According to r²SCAN+D3(BJ)-ATM, a neutral O vacancy (4-fold site) in LiSc2TaO6 in R3 (70-atom cell, from the pure elements) has a formation energy of 6.66 eV.
According to DFT-PBEsol, a neutral mercury-site vacancy in ordered Hg0.2Zn0.8S in I-4 (40 atoms per supercell) (remark: doubtful: the moment doesn't fit the electron count, so bands are partly filled on this k-mesh) has a total magnetization of the cell of 0.876 μ_B and a largest single-site spin moment (m_max) of 0.077 μ_B.
At the DFT-HSE06 level, Al substituting for In in Sr2Au4InSn3 in P-4m2 (1 in 4) shows an electronic density of states near the Fermi level (within about 0.4 eV) of 0.339 states/eV per atom.
At the DFT-r2SCAN level, TiRh8 in I4/mmm shows an E_f of -0.28 eV per atom.
According to SevenNet-0 (machine-learned potential), a neutral bismuth-site vacancy in BaZn2Bi2 in I4/mmm (25-atom supercell, elemental reference states) has a formation energy of 0.56 eV.
At the DFT-r2SCAN level, a neutral Ga vacancy (site 2 of 7) in Ga7AlAs7Sb in R3m (48-atom cell, from the pure elements) shows a formation energy of 1.73 eV.
Experiment gives Nb3Br8 (R-3m) a volume of 25.64 Å³/atom (diffraction). According to r²SCAN+D3(BJ), Nb3Br8 in P-3m1 has an atomic volume of 25.8 Å3/atom.
At the DFT-r2SCAN level, ordered Hf1.5Zr0.5CN in R3m shows an electronic density of states near the Fermi level (within about 0.4 eV) of 0.220 states/eV per atom.
According to DFT-HSE06, Li substituting for Al in Pd2Al in Pnma (1 in 8) (remark: doubtful: it includes the strain energy of another functional's geometry) has a ΔE_sub of 1.43 eV.
At the DFT-HSE06 level, AgCu2AsSe3S in Cm shows a theoretical energy band gap of 0.65 eV.
At the SOGGA level, Nb3O2N in P4/mmm shows an atomic volume of 12.2 Å3/atom.
At the HISS level, a slab cut parallel to the (100) plane of ordered In0.5Ga0.5N (film thickness ca. 8 Å, Miller–Bravais indices {11-20} in the underlying hexagonal lattice) shows a theoretical direct gap Eg,dir of 2.339 eV.
According to PET-OMat-S (machine-learned potential), Co3AgCu3 in R3m has a GH of 52.35 GPa, a Hill-averaged Young's modulus of 140.6 GPa, an elastic tensor component C11 of 256.9 GPa, an elastic tensor component C12 of 122.0 GPa, an elastic tensor component C13 of 87.43 GPa and an elastic tensor component C33 of 243.0 GPa.
According to rVV10, As substituting for Se (site 1 of 4) in TiZr2TaSe8 in C2/m (1 in 16) has an electronic density of states near the Fermi level (within about 0.4 eV) of 0.377 states/eV per atom.
According to DFT-HSE06, the Ta2AuAl (1 1 0) surface in P4mm (10.1 Å thick) (remark: doubtful: it includes the strain energy of another functional's geometry) has a surface formation energy of 2.06 J/m^2.
According to rev-vdW-DF2, the Mg3PtPd (0 0 1) surface in Cmcm (9.1 Å thick) has a work function of 4.33 eV.
According to DFT-HSE06, a slab cut parallel to the (11-20) plane of Fe6Co (slab thickness ca. 10 Å, Miller indices {321} referred to the underlying cubic lattice) has a work function of 4.02 eV.
According to mBEEF, CaSiO3 in Cmcm has a harmonic average of the effective mass of holes over crystal directions of 1.181 m₀.
At the r²SCAN+D3(BJ) level, a neutral fluorine interstitial in ordered BiSbSe0.5Te2.5 in C2/m (30-atom supercell, elemental reference states) (remark: doubtful: it includes the strain energy of another functional's geometry) shows a formation energy of -2.18 eV.
According to DFT-HSE06, ruthenium incorporated on the titanium sublattice in gamma-TiAl in P4/mmm (sublattice concentration 1/16) has an electronic density of states near the Fermi level (within about 0.4 eV) of 0.557 states/eV per atom.
In experiments on undoped CuIn5Se8 (phase not stated), the band gap is 1.15 eV. At the DFT-HSE06 level, a neutral indium-site vacancy (site 2 of 4) in CuIn5Se8 in C2 (28 atoms per supercell) (remark: doubtful: the moment doesn't fit the electron count, so bands are partly filled on this k-mesh) shows a theoretical largest gap near EF of 0.437 eV, a theoretical energy gap between occupied and unoccupied states of 0.000 eV, a total magnetization of the cell of 1.25 μ_B and a largest single-site spin moment (m_max) of 0.339 μ_B.
At the DFT-r2SCAN level, indium incorporated on the zinc sublattice (site 1 of 3) in Sc2Zn3O6 in R3m (sublattice concentration 1/9) shows an a-axis lattice constant of 3.347 Å, a c-axis lattice parameter of 42.18 Å, a doped-site bond distance d_avg, averaged over the 4 nearest neighbours of 2.111 Å and a per-atom volume change ΔV/V0 of 2.134 %.
At the DFT-PBEsol level, Hf6CuAs2 in P-62m shows a theoretical energy band gap of 0.00 eV.
At the mBEEF level, a neutral lanthanum-site vacancy in La2RhPtP2 in P3m1 (54-atom supercell, elemental reference states) (remark: doubtful: it includes the strain energy of another functional's geometry) shows a formation energy of 4.95 eV.